| crystal | symmetry | functional | result | expt. |
|---|---|---|---|---|
| ZnGaAsS | R3m | Boltzmann equation in r2SCAN | wave-like tunneling fraction of the lattice thermal conductivity at 300 K from the Boltzmann transport equation with r2SCAN 0.54 %; κL anisotropy (max/min) at 300 K from the r²SCAN phonon BTE 1.02; smallest eigenvalue of the κL tensor at 300 K (r2SCAN-BTE) 19.97 W/m-K; mean phonon Γ/ω at 300 K (r2SCAN BTE) 1.43 %; Tr(κL)/3 (r2SCAN, T = 300 K) 20.3 W/m-K | - |
| tetragonal CsTe₄Y | No. 125 | Boltzmann equation in r2SCAN+rVV10 | wave-like tunneling fraction of the lattice thermal conductivity at 300 K from the Boltzmann transport equation with r2SCAN 8.45 %; κL anisotropy (max/min) at 300 K from the r²SCAN phonon BTE 2.32; smallest eigenvalue of the κL tensor at 300 K (r2SCAN-BTE) 0.62 W/m-K; mean phonon Γ/ω at 300 K (r2SCAN BTE) 2.46 %; average lattice thermal conductivity at 300 K (r2SCAN+rVV10) 1.17 W/m-K | - |
| SnNb2O6 | C2/c | Boltzmann equation in r2SCAN | wave-like tunneling fraction of the lattice thermal conductivity at 300 K from the Boltzmann transport equation with r2SCAN 23.63 %; mean phonon Γ/ω at 300 K (r2SCAN BTE) 4.24 %; Tr(κL)/3 (r2SCAN, T = 300 K) 2.48 W/m-K | - |
| tetragonal BeHg₄In₂Te₈ | No. 119 | Boltzmann equation in r2SCAN+rVV10 | wave-like tunneling fraction of the lattice thermal conductivity at 300 K from the Boltzmann transport equation with r2SCAN 17.47 %; κL anisotropy (max/min) at 300 K from the r²SCAN phonon BTE 1.07; smallest eigenvalue of the κL tensor at 300 K (r2SCAN-BTE) 0.60 W/m-K; mean phonon Γ/ω at 300 K (r2SCAN BTE) 5.03 %; average lattice thermal conductivity at 300 K from the Boltzmann transport equation with r2SCAN 0.63 W/m-K | - |
| Mg3In2Se6 | R3 | Boltzmann equation in r2SCAN+rVV10 | wave-like tunneling fraction of the lattice thermal conductivity at 300 K from the Boltzmann transport equation with r2SCAN 2.00 %; κL anisotropy (max/min) at 300 K from the r²SCAN phonon BTE 1.21; smallest eigenvalue of the κL tensor at 300 K (r2SCAN-BTE) 3.21 W/m-K; mean phonon Γ/ω at 300 K (r2SCAN BTE) 1.30 %; average lattice thermal conductivity at 300 K from the Boltzmann transport equation with r2SCAN 3.43 W/m-K | - |
| zircon-type BiO₄V | - | Boltzmann equation in r2SCAN | wave-like tunneling fraction of the lattice thermal conductivity at 300 K from the Boltzmann transport equation with r2SCAN 23.32 %; κL anisotropy (max/min) at 300 K from the r²SCAN phonon BTE 1.61; smallest eigenvalue of the κL tensor at 300 K (r2SCAN-BTE) 1.57 W/m-K; mean phonon Γ/ω at 300 K (r2SCAN BTE) 6.57 %; average lattice thermal conductivity at 300 K from the Boltzmann transport equation with r2SCAN 1.89 W/m-K; direction-averaged κL (r2SCAN, 300 K, 20 nm grains) 1.42 W/m-K | BiO4V (C2/c): thermal conductivity = 1.74 W/(m K) (polycrystal, 96% dense, 295 K, laser flash diffusivity with DSC heat capacity) |
| wurtzite-derived N₃PZn₂ | - | Boltzmann equation in r2SCAN | wave-like tunneling fraction of the lattice thermal conductivity at 300 K from the Boltzmann transport equation with r2SCAN 0.64 %; κL anisotropy (max/min) at 300 K from the r²SCAN phonon BTE 1.26; smallest eigenvalue of the κL tensor at 300 K (r2SCAN-BTE) 26.75 W/m-K; mean phonon Γ/ω at 300 K (r2SCAN BTE) 1.06 %; average lattice thermal conductivity at 300 K from the Boltzmann transport equation with r2SCAN 29.96 W/m-K | - |
| ScGeTe4 | Cmc21 | Boltzmann equation in r2SCAN+D4 | wave-like tunneling fraction of the lattice thermal conductivity at 300 K from the Boltzmann transport equation with r2SCAN 3.86 %; r2SCAN+vdW average phonon linewidth-to-frequency ratio at 300 K 2.0 % | - |
| orthorhombic AsPSnZn | No. 24 | Boltzmann equation in r2SCAN+rVV10 | wave-like tunneling fraction of the lattice thermal conductivity at 300 K from the Boltzmann transport equation with r2SCAN 0.00 %; lattice thermal conductivity anisotropy κ_max/κ_min at 300 K (dispersion-corrected r2SCAN) 1.11; lowest directional κL at 300 K (r2SCAN+vdW) 23.39 W/m-K; r2SCAN+vdW average phonon linewidth-to-frequency ratio at 300 K 0.9 %; average lattice thermal conductivity at 300 K from the Boltzmann transport equation with r2SCAN 24.61 W/m-K | AsPSnZn (alloy, I-42d): thermal conductivity = 2.3 W/(m K) (300 K, flash thermal diffusivity) |
| BiNiO(AsO4) | P-1 | Boltzmann equation in r2SCAN | wave-like tunneling fraction of the lattice thermal conductivity at 300 K from the Boltzmann transport equation with r2SCAN 4.93 %; mean phonon Γ/ω at 300 K (r2SCAN BTE) 1.93 % | - |
| Rb2HgSnTe4 | I-42m | Boltzmann equation in r2SCAN+rVV10 | wave-like tunneling fraction of the lattice thermal conductivity at 300 K from the Boltzmann transport equation with r2SCAN 11.09 %; κL anisotropy (max/min) at 300 K from the r²SCAN phonon BTE 1.79; smallest eigenvalue of the κL tensor at 300 K (r2SCAN-BTE) 0.53 W/m-K; mean phonon Γ/ω at 300 K (r2SCAN BTE) 3.76 %; average lattice thermal conductivity at 300 K from the Boltzmann transport equation with r2SCAN 0.67 W/m-K | - |
| MgZnSn2Sb4 | I-4 | Boltzmann equation in r2SCAN+rVV10 | wave-like tunneling fraction of the lattice thermal conductivity at 300 K from the Boltzmann transport equation with r2SCAN 0.78 %; κL anisotropy (max/min) at 300 K from the r²SCAN phonon BTE 1.03; smallest eigenvalue of the κL tensor at 300 K (r2SCAN-BTE) 7.99 W/m-K; mean phonon Γ/ω at 300 K (r2SCAN BTE) 0.92 %; average lattice thermal conductivity at 300 K (r2SCAN+rVV10) 8.13 W/m-K | - |
| chalcopyrite LiGaTe2 | I-42d | Boltzmann equation in r2SCAN+rVV10 | wave-like tunneling fraction of the lattice thermal conductivity at 300 K from the Boltzmann transport equation with r2SCAN 1.00 %; κL anisotropy (max/min) at 300 K from the r²SCAN phonon BTE 1.36; smallest eigenvalue of the κL tensor at 300 K (r2SCAN-BTE) 5.28 W/m-K; mean phonon Γ/ω at 300 K (r2SCAN BTE) 1.00 %; average lattice thermal conductivity at 300 K (r2SCAN+rVV10) 5.9 W/m-K | - |
| Cd2Si2AsP3 | C2 | Boltzmann equation in r2SCAN | wave-like tunneling fraction of the lattice thermal conductivity at 300 K from the Boltzmann transport equation with r2SCAN 0.73 %; κL anisotropy (max/min) at 300 K from the r²SCAN phonon BTE 1.08; smallest eigenvalue of the κL tensor at 300 K (r2SCAN-BTE) 9.74 W/m-K; mean phonon Γ/ω at 300 K (r2SCAN BTE) 0.94 %; Tr(κL)/3 (r2SCAN, T = 300 K) 10.1 W/m-K | - |
| scheelite-type SrMoO4 | I41/a | Boltzmann equation in r2SCAN | wave-like tunneling fraction of the lattice thermal conductivity at 300 K from the Boltzmann transport equation with r2SCAN 7.48 %; κL anisotropy (max/min) at 300 K from the r²SCAN phonon BTE 1.17; smallest eigenvalue of the κL tensor at 300 K (r2SCAN-BTE) 3.31 W/m-K; mean phonon Γ/ω at 300 K (r2SCAN BTE) 2.13 %; average lattice thermal conductivity at 300 K from the Boltzmann transport equation with r2SCAN 3.69 W/m-K; direction-averaged κL (r2SCAN, 300 K, 50 nm grains) 2.6 W/m-K | thermal conductivity = 4.04 W/(m K) (in the basal plane, 295 K, quoted from Flournoy and Brixner 1965) |
| orthorhombic Fe₂O₅Sr₃ | No. 71 | Boltzmann equation in r2SCAN | wave-like tunneling fraction of the lattice thermal conductivity at 300 K from the Boltzmann transport equation with r2SCAN 10.58 %; mean phonon Γ/ω at 300 K (r2SCAN BTE) 3.38 % | - |